Computed values

rev-vdW-DF2 gives monoclinic Al$_6$Te$_7$Se [Pm] (1.5 GPa) a volume of 25.4 Å³ per atom.
r²SCAN+rVV10 predicts that tetragonal AgPbOBr [P4/nmm] has a volume of 26.4 Å³ per atom.
r2SCAN meta-GGA gives orthorhombic V$_5$Co$_6$Si [Cmmm] a volume of 11.8 Å³ per atom.
r2SCAN meta-GGA predicts that orthorhombic Hf$_7$AlC$_2$N$_2$ [Pmm2] has a volume of 15.2 Å³ per atom.
DFT-LDA predicts that cubic Zr$_3$Rh [Pm$\bar{3}$n] has a volume of 18.7 Å³ per atom.
r2SCAN meta-GGA predicts that CaRu2S5O [Cm] (-2% uniaxial strain along [100]) has a volume of 16.6 Å³ per atom.
r2SCAN meta-GGA predicts that orthorhombic In$_2$C$_3$P$_6$ [Cmmm] has a volume of 20.4 Å³ per atom.
DFT-LDA predicts that anticotunnite Mg$_2$Ge ((001) biaxial strain, ε = -0.8%) has a volume of 19.3 Å³ per atom.
In the lab, ZrO2 (P21/c) shows a volume of 11.88 Å³/atom (diffraction). DFT (PBEsol) gives orthorhombic ZrO$_2$ [Pnma] a volume of 21.0 Å³ per atom.
r2SCAN meta-GGA predicts that orthorhombic Zr$_2$TiRh$_3$ [Immm] (+3% uniaxial deformation along [001]) has a volume of 17.2 Å³ per atom.
DFT-LDA gives tetragonal TiNbO$_4$ [I$\bar{4}$m2] (remark: doubtful) a volume of 11.8 Å³ per atom.
r2SCAN meta-GGA predicts that HfNb3O6 [R-3] has a volume of 13.9 Å³ per atom.
DFT (PBEsol) predicts that orthorhombic BaCoBi$_2$ [Cmcm] (magnetic moments reversed on every other (100) plane) has a volume of 27.4 Å³ per atom.
As measured, GaSe (P63/mmc) at ambient pressure has a volume of 24.24 Å³/atom (diffraction). r²SCAN+rVV10 predicts that gamma-GaSe (4.5 GPa) has a volume of 22.2 Å³ per atom.
HSE06 hybrid DFT gives tetragonal LuAgS$_2$ [I4$_1$md] a volume of 21.3 Å³ per atom.
vdW-DF gives tetragonal Cs$_2$CuF$_4$ [I4/mmm] a volume of 20.4 Å³ per atom.
PET-OMat-S (machine-learned potential) gives tetragonal Hf$_2$Ir$_3$CuSi$_4$ [P$\bar{4}$m2] a volume of 15.5 Å³ per atom.
As measured, C4H8N2O4 (C2/m) at ambient pressure has a volume of 9.35 Å³/atom (diffraction). rVV10 gives monoclinic C$_4$H$_8$N$_2$O$_4$ [C2/m] (2 GPa) a volume of 8.6 Å³ per atom.
PET-OMAD-S (machine-learned potential) predicts that orthorhombic Sc$_3$Ga$_2$Al$_3$P$_8$ [Cmm2] has a volume of 22.2 Å³ per atom.
SevenNet-l3i5 (machine-learned potential) gives TaMoRh2 [P4/mmm] (at 5 GPa) a volume of 15.2 Å³ per atom.
Experiment gives C6H10Cl4N4Pt (P-1) at ambient pressure a volume of 12.77 Å³/atom (293 K, diffraction). rVV10 gives triclinic C$_6$H$_{10}$Cl$_4$N$_4$Pt [P$\bar{1}$] (2 GPa) a volume of 11.2 Å³ per atom.
DFT (PBEsol) gives trigonal In$_2$GeSTe$_2$ [P3m1] a volume of 25.6 Å³ per atom.
HSE06 hybrid DFT predicts that Ga5AsSb4 [I-4] has a volume of 27.6 Å³ per atom.
MEAM (force field) gives PdCu8 [I4/mmm] (+2.4% uniaxial strain along [001]) a volume of 11.9 Å³ per atom.